InP, uniaxial strain ∥ [110]: +1.5%
functional: PET-MAD-S 1.6 (machine-learned potential)
cell volume per atom: 26 Å3/atom
experimental value: unstrained InP (F-43m): volume 25.03 Å³/atom (diffraction)